Simulation summary

At the DFT-r2SCAN level, In substituting for Ru in RuTe2 (Pa-3) (12.5% In) shows a lattice constant a of 6.528 Å, a mean distance from the doped site to its 6 nearest neighbours of 2.894 Å and a change in volume per atom of 4.157 %.
According to DFT-PBE, Mo4Ag (Fmmm) has a lattice constant a of 3.175 Å, a lattice constant b of 4.425 Å, a lattice constant c of 23.01 Å, a density of 10.10 g/cm³, a mean distance to the nearest neighbour of 2.718 Å and a shortest distance between two atoms of 2.716 Å.
At the DFT-PBEsol level, Be4TiV (F-43m) shows a lattice constant a of 6.259 Å.
According to rev-vdW-DF2, Fe2PCl (P4mm) has a lattice constant a of 3.439 Å, a lattice constant c of 5.664 Å, a density of 4.416 g/cm³, a mean distance to the nearest neighbour of 2.313 Å and a mean spacing of the layers of 5.664 Å.
According to DFT-PBEsol, Al2Cu (P2/m) has a lattice constant a of 4.690 Å, a lattice constant b of 2.790 Å, a lattice constant c of 6.546 Å, a density of 4.559 g/cm³, a mean distance to the nearest neighbour of 2.604 Å and a β of the conventional cell of 91.92 °. Experimentally, Al2Cu (θ, I4/mcm) has a density of 4.36 g/cm³.
At the DFT-r2SCAN level, the point defect Sn_Ge (4-fold site) in LaRhGe3 (I4mm) (1/15 substitution) shows a lattice constant a of 4.458 Å, a lattice constant c of 10.15 Å, a mean distance from the doped site to its 4 nearest neighbours of 2.696 Å and a change in volume per atom of 1.732 %.
At the DFT-PBE level, zinc-blende boron phosphide shows a lattice constant a of 4.546 Å. In the lab, BP (F-43m) shows a = 4.538 Å (zinc blende, single crystal, 100 K, single-crystal XRD).
According to DFT-r2SCAN, the point defect N_C in 2H-silicon carbide (25% N-doped) has a lattice constant a of 3.045 Å, a lattice constant c of 5.054 Å, a mean distance from the doped site to its 4 nearest neighbours of 1.891 Å and a change in volume per atom of -1.785 %.
According to DFT-r2SCAN, K2MoO4 (Fd-3m) has a lattice constant a of 9.930 Å.
According to DFT-PBEsol, the point defect O_N (site 1 of 4) in ordered In0.25Ga0.75N (P3m1) (6.25% O-doped) has a lattice constant a of 3.270 Å, a lattice constant c of 10.77 Å, a mean distance from the doped site to its 4 nearest neighbours of 2.057 Å and a change in volume per atom of 0.916 %.
According to DFT-PBE, In3AsSb2 (Imm2) has a lattice constant a of 4.598 Å, a lattice constant b of 13.77 Å, a lattice constant c of 6.465 Å, a density of 5.379 g/cm³, a mean distance to the nearest neighbour of 2.749 Å and a shortest distance between two atoms of 2.684 Å.
At the DFT-PBEsol level, the point defect Ga_Si (site 1 of 2) in SiO2 (silica) (P2_12_12_1) (1/8 substitution) shows a lattice constant a of 7.160 Å, a lattice constant b of 7.338 Å, a lattice constant c of 7.161 Å, a mean distance from the doped site to its 4 nearest neighbours of 1.821 Å and a change in volume per atom of 5.078 %.
At the DFT (LDA) level, Ba2TiSnO6 (P4mm) shows a lattice constant a of 5.650 Å, a lattice constant c of 4.066 Å, a density of 6.874 g/cm³, a mean distance to the nearest neighbour of 2.112 Å and a mean distance from Ba to its 12 nearest neighbours of 2.843 Å.
According to DFT-PBEsol, ordered Na0.5Li0.5Ba3N (P-6m2) has a lattice constant a of 8.256 Å and a lattice constant c of 6.844 Å.
At the rVV10 level, graphite (carbon) (P6_3/mmc) shows a lattice constant a of 2.470 Å and a lattice constant c of 6.734 Å. In the lab, it shows a = 2.461, c = 6.709 Å (hexagonal graphite, 293 K, average of several determinations, X-ray diffraction).
At the DFT-r2SCAN level, Ag3In (C2/m) shows a lattice constant a of 12.53 Å, a lattice constant b of 3.102 Å, a lattice constant c of 9.949 Å and a β of the conventional cell of 128.9 °.
According to PBE+D3(BJ), the point defect Sb_Pt (next to 2 Se and 4 Te) in ordered PtS0.2SeTe0.8 (Cm) (10% Sb-doped) has a lattice constant a of 33.64 Å, a lattice constant b of 3.882 Å, a lattice constant c of 5.047 Å, a mean distance from the doped site to its 6 nearest neighbours of 2.876 Å and a change in volume per atom of 3.015 %.
At the DFT-r2SCAN level, LaB6 (lanthanum hexaboride) (Pm-3m) shows a lattice constant a of 4.152 Å. Measurements on LaB6 (Pm-3m) find a = 4.145 Å.
According to PBE+D3(BJ), SbGaSe2Te (R3m) has a lattice constant a of 3.934 Å, a lattice constant c of 28.12 Å, a density of 6.306 g/cm³, a mean distance to the nearest neighbour of 2.762 Å and a mean spacing of the layers of 9.375 Å.
According to DFT-r2SCAN, pyrite-type rhodium ditelluride has a lattice constant a of 6.502 Å. When RhTe2 (Pa-3) is measured, a = 6.441 Å (C2, low temperature form).
According to r2SCAN+D3(BJ), ScInSe3 (P3m1) has a lattice constant a of 3.992 Å, a lattice constant c of 9.656 Å, a density of 4.944 g/cm³, a mean distance to the nearest neighbour of 2.593 Å and a mean spacing of the layers of 9.656 Å.
According to DFT-PBE, Se substituting for P in BaPtP (P213) (1 in 8) has a lattice constant a of 6.637 Å, a mean distance from the doped site to its 3 nearest neighbours of 2.665 Å and a change in volume per atom of 1.889 %.
At the DFT-r2SCAN level, the point defect I_Te in HgTe (mercury telluride) (P3_221) (1/12 substitution) shows a lattice constant a of 4.625 Å, a lattice constant c of 10.57 Å, a mean distance from the doped site to its 2 nearest neighbours of 2.992 Å and a change in volume per atom of -0.627 %.
At the DFT-PBE level, O substituting for N (site 2 of 4) in GeSi2N4 (Cc) (1 in 16) shows a lattice constant a of 6.589 Å, a lattice constant b of 9.456 Å, a lattice constant c of 5.738 Å, a mean distance from the doped site to its 3 nearest neighbours of 1.883 Å and a change in volume per atom of 1.525 %.